Simulation summary

Compound & Symmetry & Case & Theory & Result & measured \\
\hline
CrNiRh2 & P4/mmm & - & r2SCAN meta-GGA & ΔHf -0.09 eV/atom & - \\
rhombohedral tribasic magnesium phosphate & R-3m & - & r2SCAN meta-GGA & cell volume per atom 9.8 Å³ per atom & Mg3(PO4)2 (P21/c): volume 12.24 Å³/atom (296 K, diffraction) \\
tetragonal TiZn2Ga & P4/mmm & (212) surface & r2SCAN meta-GGA & specific surface energy 1.87 J m-2 & - \\
monoclinic Lu8Bi7VO32 & C2 & - & r²SCANh & density 9.58 g/cc; formation energy ΔEcp relative to the most competing phases 18 meV atom⁻¹ & - \\